At the EAM (force field) level, AlCo₃ in P3̄m1, no. 164 shows a mean atomic volume of 11.6 Å^3/atom.
According to SevenNet-0 (machine-learned potential), B2 MnZn in Pm-3m has a mean atomic volume of 13.6 Å^3/atom. When it is measured, the volume is 14.47 Å³/atom (diffraction).
At the WC level, CoMnNiRu in Pmmm, no. 47 shows a mean atomic volume of 11.3 Å^3/atom.
According to SevenNet-0 (machine-learned potential), As₂MnNa₂Zn in P4̄m2, no. 115 has a mean atomic volume of 20.9 Å^3/atom.
At the CHGNet 0.3.0 (machine-learned potential) level, C₄MgOs₂Zr in P4mm, no. 99 ((110)-plane biaxial strain: -1%) shows a mean atomic volume of 12.1 Å^3/atom.
According to MACE-MPA-0 (machine-learned potential), Pt₂ScTa in Amm2, no. 38 has a mean atomic volume of 17.5 Å^3/atom.
At the PBE level, antiperovskite InNSc₃ shows a mean atomic volume of 17.9 Å^3/atom. In the lab, it shows a volume of 17.60 Å³/atom (diffraction).
At the PBE+D3(BJ)-ATM level, O₇ScSi₂Y in C2, no. 5 (+1% [100] uniaxial strain) shows a mean atomic volume of 12.3 Å^3/atom.
According to PBEsol, Sc2Al2C2Ge in R3m has a mean atomic volume of 16.2 Å^3/atom.
According to r2SCAN+D3(BJ), InO₃Sc in R3̄c, no. 167 has a mean atomic volume of 12.2 Å^3/atom.
According to EAM (force field), Fe9Pt2Pd in P4/mmm has a mean atomic volume of 12.2 Å^3/atom.
At the PBEsol level, rock-salt LaSb in Fm3̄m, no. 225 shows a mean atomic volume of 33.6 Å^3/atom. In the lab, it shows a volume of 34.17 Å³/atom (diffraction).
At the r2SCAN level, HfO₆Sr₂Ti in I4/m, no. 87 shows a mean atomic volume of 12.8 Å^3/atom.
At the SevenNet-l3i5 (machine-learned potential) level, InN₆Sc₂Y₃ in Cm, no. 8 shows a mean atomic volume of 13.5 Å^3/atom.
According to EAM (force field), L12 Au₃Ni (+1.5% [110] uniaxial strain) has a mean atomic volume of 15.6 Å^3/atom.
According to r2SCAN+rVV10, MgSnN2 in P3m1 has a mean atomic volume of 13.9 Å^3/atom.
At the PET-OMat-S (machine-learned potential) level, CN₄Ta₂V₃ in P3m1, no. 156 ((101̄0)-plane biaxial strain: -1.2%) shows a mean atomic volume of 9.5 Å^3/atom.
At the r2SCAN level, Sc4YN5 in Immm shows a mean atomic volume of 12.1 Å^3/atom.
At the PBEsol level, CdH₂Li in P4/mmm, no. 123 (at 2.5 GPa) shows a mean atomic volume of 10.9 Å^3/atom.
According to SevenNet-l3i5 (machine-learned potential), Mg₃SSe₂ in P3m1, no. 156 (-0.5% [112̄0] uniaxial strain) has a mean atomic volume of 25.6 Å^3/atom.
At the r2SCAN level, Ag in Fm-3m shows a mean atomic volume of 17.3 Å^3/atom. Measurements on it find a volume of 16.87 Å³/atom (diffraction).
At the PBE level, C₈GeSi₇ in P3m1, no. 156 shows a mean atomic volume of 10.8 Å^3/atom.
At the PBE level, Br₃CsHg in Pm3̄m, no. 221 (at 0.5 GPa) shows a mean atomic volume of 36.0 Å^3/atom. When Br3CsHg (Pm-3m) at ambient pressure is measured, the volume is 38.42 Å³/atom (diffraction).
According to PET-OMat-S (machine-learned potential), NaYbTe2 in R-3m has a mean atomic volume of 31.3 Å^3/atom.
At the MACE-MPA-0 (machine-learned potential) level, AlO₄PdY in I4mm, no. 107 shows a mean atomic volume of 14.2 Å^3/atom.
According to r2SCAN+SOC, Pb2HfTiO6 in I4mm (at 7.5 GPa) has a mean atomic volume of 12.7 Å^3/atom.
According to PBE, Cu₂InO₄Sc in P3̄1m, no. 162 (+3% [0001] uniaxial strain) has a mean atomic volume of 13.8 Å^3/atom.
According to SevenNet-0+D3(BJ) (machine-learned potential), BGaSb₂ in P4̄m2, no. 115 has a mean atomic volume of 22.3 Å^3/atom.
According to PBE, SnGe in P3m1 has a mean atomic volume of 30.1 Å^3/atom.
According to LDA, InAlPSb in Pm has a mean atomic volume of 26.5 Å^3/atom.
According to PBE+D3(BJ), In2SbBi in P4mm (+2.4% biaxial strain in the (110) plane) has a mean atomic volume of 29.3 Å^3/atom.
At the MACE-MPA-0 (machine-learned potential) level, Ni2GeSi in Pmm2 (+0.8% uniaxial strain along [001]) shows a mean atomic volume of 12.4 Å^3/atom.